| compound | space group | system | method | remark | result | observed |
|---|---|---|---|---|---|---|
| Cu8Ag6PtNi | Pm | (010) in-plane biaxial strain of +1.2% | PET-OMAD-S (machine-learned potential) | - | volume per atom 13.8 A^3/atom | - |
| NbInC2 | P63mc | with the lattice vectors of InVC2 | DFT-PBEsol | - | electron effective mass m* 0.36 m0 | - |
| GaAuMg | P-62m | +2% biaxial (11-20) strain at constant perpendicular cell length | DFT-r2SCAN | - | electronic density of states near the Fermi level (within about 0.2 eV) 0.293 states/eV per atom; avg. in-plane stress (+ = tension) 3.601 GPa | - |
| SnZnPAs | I212121 | - | SevenNet-l3i5 (machine-learned potential) | - | E_form -0.21 eV/atom | - |
| ZnNi2Tm3 | Fd-3m | - | DFT-PBE | - | volume per atom 19.2 A^3/atom | - |
| zinc silicon nitride | P3m1 | under an applied pressure of 4.5 GPa | AM05 | - | volume per atom 10.2 A^3/atom | - |
| beta-Pd3Mg | Pm-3m | - | EAM (force field) | - | Hill-averaged shear modulus G_H 29.68 GPa; polycrystalline Young's modulus (Hill) 82.73 GPa; C11 148.0 GPa; C12 120.6 GPa; C44 49.42 GPa | - |
| anti-NiAs-type niobium(III) nitride | - | - | PET-OMAD-S (machine-learned potential) | - | volume per atom 10.7 A^3/atom | volume 10.55 Å³/atom (diffraction) |
| W2SSe3 | P3m1 | - | DFT-r2SCAN | doubtful: it includes the strain energy of another functional's geometry | E_form -0.66 eV/atom | - |
| ordered ZnS0.5Se0.5 | P3m1 | +1.5% biaxial (0001) strain at constant perpendicular cell length | DFT (LDA) | - | ΔE vs. the undeformed cell 4.567 meV per atom; avg. in-plane stress (+ = tension) 2.566 GPa | - |
| ordered Mg0.5Zn0.5O | Pmc21 | - | DFT-PBEsol | - | crystal density 4.261 g/cm^3; average nearest-neighbor distance ⟨d_NN⟩ 1.968 angstrom; lattice parameter a 3.273 angstrom; lattice parameter b 5.613 angstrom; unit-cell parameter c 5.164 angstrom; mean Mg-site bond distance (CN = 4) 1.970 angstrom | - |
| InAuPd2 | Fm-3m | under an applied pressure of 2.5 GPa | DFT (LDA) | - | lattice parameter a 6.313 angstrom; crystal density 13.85 g/cm^3; average nearest-neighbor distance ⟨d_NN⟩ 2.734 angstrom; distance from indium to the closest atom in its first coordination shell 2.734 angstrom; longest center-to-vertex distance in the In coordination polyhedron 2.734 angstrom; volume strain ε_V -1.311 % | - |
| Ca4PBiO | I4mm | - | MACE-MPA-0 (machine-learned potential) | without LO-TO splitting | highest Γ-point phonon frequency 358 1/cm | - |
| CuThRbS3 | Cmcm | - | DFT-PBEsol | - | θ_D from elastic constants 207.8 K | - |
| hafnium germanate | Pmn21 | with the lattice vectors of HfTiO4 | DFT-PBEsol | - | hole effective mass m_h* harmonically averaged over directions 3.284 m0 | - |
| MgCdS2 | P3m1 | - | DFT (LDA) | without LO-TO splitting | highest Γ-point phonon frequency 340 1/cm | - |
| AlBP2 | P3m1 | - | DFT-r2SCAN | - | electronic density of states near the Fermi level (within about 0.4 eV) 0.279 states/eV per atom | - |
| ordered Sn0.5Si0.5C | P3m1 | P3m1 ordered phase, 12% dissimilar pairs | DFT-PBE | - | energy relative to the P3m1 ordering with 25% unlike pairs 5.679 meV per atom | - |
| CsH2PO4 | P21/m | -3% uniaxial strain along [001] | DFT-HSE06 | - | theoretical energy band gap 7.14 eV | - |
| MnGe3S2Se2 | Imm2 | - | DFT-PBE | - | longest center-to-vertex distance in the Mn coordination polyhedron 2.791 angstrom | - |
| Sc3NiSi3 | C2/m | -3% biaxial strain in the (001) plane | BLYP | - | volume per atom 16.9 A^3/atom | - |
| 4H-carborundum | P63mc | (0001) in-plane biaxial strain of -2.4% | HSE06@PBE | - | theoretical energy band gap 2.99 eV | unstrained SiC (4H, P63mc): band gap 3.23 eV (indirect) |
| Al2Ga3InAs6 | C2 | under +5.4% shear between [001] and [010] | DFT (LDA) | doubtful: the gap is so narrow that the bands may be crossed or inverted | theoretical energy band gap 0.14 eV | - |
| Zn2NBr | - | 2D slab, biaxial in-plane strain ε = -2% | DFT (LDA) | doubtful | VBM depth below vacuum 3.86 eV | - |
| ordered PtGe0.5Si0.5 | P21 | - | DFT (LDA) | - | electronic density of states near the Fermi level (within about 0.2 eV) 0.303 states/eV per atom | - |
| HfNbTa4C4 | C2/m | with the lattice vectors of Ta4NbVC4 | DFT-PBE | - | average nearest-neighbor distance ⟨d_NN⟩ 2.168 angstrom; mean Hf-site bond distance (CN = 6) 2.255 angstrom | - |
| RbNb2O6 | Fd-3m | - | PW91 | doubtful: it includes the strain energy of another functional's geometry | E_form -2.28 eV/atom | - |
| ordered In0.5Al0.5N | I-42d | - | HSE06@PBE | - | theoretical energy band gap 2.36 eV | In0.5Al0.5N (alloy, wurtzite, P63mc): optical gap 2.56 eV (film, sputtered on sapphire, degenerate n-type 10^20-10^21 cm-3, Burstein-Moss shifted) |
| cadmium metastannate | R32 | - | DFT-r2SCAN | - | E_form -1.60 eV/atom | - |
| Ti6ZrN7 | R-3m | - | PET-OMAD-S (machine-learned potential) | without LO-TO splitting | highest Γ-point phonon frequency 621 1/cm | - |
| Co | Im-3m | - | SevenNet-l3i5 (machine-learned potential) | - | volume per atom 11.0 A^3/atom | Co (Fm-3m): volume 11.13 Å³/atom (291 K, diffraction) |
| NiTeSe | P3m1 | -1% uniaxial strain parallel to [0001] | DFT-PBE | - | electronic density of states near the Fermi level (within about 0.2 eV) 0.511 states/eV per atom; Fermi-surface average of v_F 5.064 10⁵ m/s; ΔE vs. the undeformed cell 0.278 meV per atom; longitudinal stress in uniaxial tension (+) or compression (−) -0.386 GPa | - |